- O$_{4}$WZn [#13], neutral tungsten self-interstitial, 24-atom cell, from the pure elements: GGA-PBE (remark: doubtful: it includes the strain energy of another functional's geometry) defect formation enthalpy ΔH$_{f}$ 4.44 eV
- Ag$_{3}$PS$_{4}$ [#31]: GGA-PBEsol mean atomic volume 20.6 Å³ per atom [experiment: volume 21.32 Å³/atom (diffraction)]
- Janus SnSSe [P3m1], sheet, 3 layers: PBE+D3(BJ) (remark: doubtful) ionization potential 6.34 eV
- (001) monoclinic Ag$_{2}$CO$_{3}$ surface, 5.0 Å film: PET-OMat-S+D3(BJ) (machine-learned potential) specific surface energy 0.59 J/m2
- AlMn$_{2}$Nb [#225], neutral vacancy on the manganese sublattice, 32-atom cell, from the pure elements: MACE-MPA-0 (machine-learned potential) defect formation enthalpy ΔH$_{f}$ 1.32 eV
- MgTaNbO6 [P-421m], (100) surface, 9.5 Å film: r²SCAN mean NN distance 1.908 Å, film thickness t from the outermost nuclear positions 9.206 Å, minimum interatomic distance 1.787 Å
- Br$_{3}$CdCs [#194], antimony atom occupying a cadmium lattice site, 1 in 6: PBE+D3(BJ) (remark: doubtful: the moment doesn't fit the electron count, so bands are partly filled on this k-mesh) M$_{tot}$ per cell 0.824 Bohr magnetons, max. atomic spin moment m$_{s}$ 0.289 Bohr magnetons
- hcp Co [#194]: GGA-PBE average DOS within approximately ±0.2 eV of the Fermi level 0.899 states/eV per atom, spin polarization around the Fermi energy -65.72 %, max. atomic spin moment m$_{s}$ 1.635 Bohr magnetons [experiment: ordered moment 1.71 μB (powder, for Co)]
- (0001) corundum-type In$_{2}$S$_{3}$ surface, 8.9 Å film: PET-MAD-S 1.6 (machine-learned potential) specific surface energy 0.12 J/m2
- (11$\bar{2}$0) ordered Mg$_{0.5}$Zn$_{0.5}$S$_{0.75}$Se$_{0.25}$ surface [#156], 5.9 Å film: r²SCAN ionization potential 6.15 eV
- HfSeTe [#156], atomically thin sheet, 1 layer: r²SCAN (remark: doubtful: it includes the strain energy of another functional's geometry) E$_{f}$ -1.25 eV/atom
- ordered AlAs$_{0.5}$Sb$_{0.5}$ [#8], neutral vacancy on the arsenic sublattice (site 2 of 2), 32-atom cell, from the pure elements: GGA-PBE defect formation enthalpy ΔH$_{f}$ 3.77 eV